{"compound": "CaZrSi2O7", "space_group": "C2", "method": "DD-r2SCANH", "theoretical energy band gap [eV]": 8.18}
{"compound": "Zn7CuO8", "space_group": "P4/mmm", "system": "biaxial ε_∥ = -2%, (110) plane", "method": "hybrid DFT (HSE06)", "remark": "doubtful", "theoretical energy band gap [eV]": 1.10}
{"compound": "PbZn4S3Se2", "space_group": "Imm2", "method": "HSEsol+SOC", "theoretical energy band gap [eV]": 1.47}
{"compound": "Mn2P", "space_group": "I4/mcm", "lab value": "Mn2P (P-62m): band gap = 0 eV (a metal, no gap)", "method": "DFT-LDA", "theoretical energy band gap [eV]": 0.00}
{"compound": "C7H5Br2NO2", "space_group": "P-1", "system": "at 1 GPa", "method": "HSE06+D3(BJ)", "theoretical energy band gap [eV]": 3.68}
{"compound": "La3TaS7", "space_group": "Cmcm", "system": "under biaxial strain of +3% in the (001) plane, other dimensions fixed", "method": "hybrid DFT (HSE06)", "theoretical energy band gap [eV]": 2.03}
{"compound": "BaPb2", "space_group": "Pnma", "method": "hybrid DFT (HSE06)", "remark": "doubtful: the gap is so narrow that the bands may be crossed or inverted", "theoretical energy band gap [eV]": 0.11}
{"compound": "ordered Al0.625Ga0.375Sb0.5As0.5", "space_group": "Cm", "method": "CAM-B3LYP", "theoretical energy band gap [eV]": 2.98}
{"compound": "VZnGa2", "space_group": "I-4m2", "system": "+1.2% strain applied along the [001] axis", "method": "hybrid DFT (HSE06)", "theoretical energy band gap [eV]": 0.00}
{"compound": "tetrataenite (NiFe)", "method": "MS-B86bl", "theoretical energy band gap [eV]": 0.00}
{"compound": "W7O6F30", "space_group": "R-3", "system": "cell parameters taken from Te7O6F30", "method": "r2SCAN+rVV10", "remark": "doubtful", "theoretical energy band gap [eV]": 3.60}
{"compound": "Fe3PdNi12", "space_group": "P4/mmm", "method": "BEEF-vdW", "theoretical energy band gap [eV]": 0.00}
{"compound": "TaW6Ru", "space_group": "P4/mmm", "method": "DFT-LDA", "theoretical energy band gap [eV]": 0.00}
{"compound": "Mo4AlGeC2", "space_group": "P-6m2", "system": "under biaxial strain of +2.4% in the (10-10) plane, other dimensions fixed", "method": "HSEsol", "theoretical energy band gap [eV]": 0.00}
{"compound": "HgGa4As4Se", "space_group": "R3m", "system": "+1.2% uniaxial strain along [1-100]", "method": "hybrid DFT (HSE06)", "theoretical energy band gap [eV]": 0.91}
{"compound": "Al2TiO5", "space_group": "Pnnm", "system": "at 20 GPa", "method": "DFT (PBEsol)", "theoretical energy band gap [eV]": 3.83}
{"compound": "Na2SeO4", "space_group": "Cmcm", "system": "+1.5% uniaxial strain along [010]", "method": "DFT-LDA", "theoretical energy band gap [eV]": 3.36}
{"compound": "Ti3Ir2PdZnIn2", "space_group": "Amm2", "system": "on the lattice of Zr3Ir2PdZnIn2", "method": "DFT (PBEsol)", "theoretical energy band gap [eV]": 0.00}
{"compound": "BeHgZn3Te5", "space_group": "Imm2", "method": "hybrid DFT (HSE06)", "theoretical energy band gap [eV]": 1.90}
{"compound": "C14H4F6N4", "space_group": "P-1", "method": "DD-RSH-CAM", "theoretical energy band gap [eV]": 5.08}
{"compound": "PbHgSe2", "space_group": "Pnma", "method": "mTASK", "theoretical energy band gap [eV]": 1.50}
{"compound": "C10H24P2O4", "space_group": "C2/m", "method": "mBEEF", "theoretical energy band gap [eV]": 3.75}
{"compound": "SrHOBr", "space_group": "C2/m", "method": "PBE0-1/3", "theoretical energy band gap [eV]": 7.13}
{"compound": "Ba2CuO2F2", "space_group": "I4/mmm", "method": "DFT (PBEsol)", "theoretical energy band gap [eV]": 0.00}